When AgCuIn2Se4 [I-4, tetragonal] (under 4 GPa) is calculated with hybrid DFT (HSE06), the calculated band-gap energy is 0.97 eV. In the lab, AgCuIn2Se4 (alloy, I-42d) shows a band gap of 1.14 eV (film, optical absorption).
We ran hybrid DFT (HSE06) on CsVBr6 [C2/m, monoclinic] (cell parameters taken from CsVCl6) (remark: doubtful) and found that its calculated band-gap energy is 1.17 eV.
We ran hybrid DFT (HSE06) on BaCo2F6 [P-31m] and found that its calculated band-gap energy is 5.07 eV.
When Ta2NiIrPt2Zn2 [C222] (-0.8% biaxial strain in the (001) plane) is calculated with PBEsol+DMFT, the calculated band-gap energy is 0.00 eV.
When MgZn3S3Se [Cm] is calculated with hybrid DFT (HSE06), the calculated band-gap energy is 3.18 eV.
We ran LC-ωPBE+SOC on trigonal AgC2N3 [P3_121, trigonal] and found that its calculated band-gap energy is 9.54 eV.
When RuAuBi2O6 [R3, rhombohedral] is calculated with hybrid DFT (HSE06) (remark: doubtful), the calculated band-gap energy is 1.37 eV.
When Sn2Ge2STeSe2 [Pm, monoclinic] is calculated with GW (G₀W₀@r²SCAN), the calculated band-gap energy is 1.11 eV.
When LiBa4CuC2O10 [I-42m, tetragonal] (+1.5% axial strain in the [100] direction) is calculated with GLLB-SC, the calculated band-gap energy is 2.34 eV.
We ran WC on SrLa2Ga3 [P4/mmm, tetragonal] and found that its calculated band-gap energy is 0.00 eV.
We ran hybrid DFT (HSE06) on ZrNbMoCu [F-43m] (on the lattice of ZrNbMoIr) and found that its calculated band-gap energy is 0.00 eV.
We ran hybrid DFT (HSE06) on Hf2GeN4 [P-3m1] and found that its calculated band-gap energy is 1.24 eV.
We ran DFT (r2SCAN) on ZrSiS [P4/nmm, tetragonal] and found that its calculated band-gap energy is 0.00 eV. As measured, it has a band gap of 0 eV (tetragonal layered, metallic, no gap).
When Y6WO12 [R-3, rhombohedral] (-2.4% axial strain in the [0001] direction) is calculated with DFT (LDA), the calculated band-gap energy is 3.17 eV.
When Bi4O7 [P-1, triclinic] (under biaxial strain of +2% in the (001) plane, other dimensions fixed) is calculated with HSE12+SOC, the calculated band-gap energy is 2.47 eV. When unstrained Bi4O7 (P-1) is measured, the band gap is 1.89 eV (optical gap quoted from earlier work).
We ran HSE12s on TaHfV2N4 [Pmm2, orthorhombic] (cell parameters taken from TaNbV2N4) and found that its calculated band-gap energy is 0.00 eV.
When TiZrSnSe6 [R3] is calculated with r²SCAN+rVV10, the calculated band-gap energy is 0.15 eV.
We ran DFT (r2SCAN) on Al3GaO4 [P1, triclinic] (+1.2% axial strain in the [001] direction) and found that its calculated band-gap energy is 2.79 eV.
When CsBaBr3 [I4/mcm, tetragonal] is calculated with SCAN+rVV10, the calculated band-gap energy is 4.74 eV.
We ran BEEF-vdW on Ta2Se [P4/nmm] and found that its calculated band-gap energy is 0.00 eV. In the lab, it shows a band gap of 0 eV (a metal, no gap).
We ran AM05 on BaSr2In4O9 [R32, rhombohedral] and found that its calculated band-gap energy is 1.64 eV.
We ran DFT-PBEsol on Li2RhGa [F-43m, cubic] and found that its calculated band-gap energy is 0.00 eV.
We ran hybrid DFT (HSE06) on CdP4 [P2_1/c, monoclinic] and found that its calculated band-gap energy is 1.06 eV. Experiment gives it a band gap of 0.91 eV.
When Zn2CdSe3 [Cmc2_1, orthorhombic] is calculated with DD-r²SCANH, the calculated band-gap energy is 2.52 eV.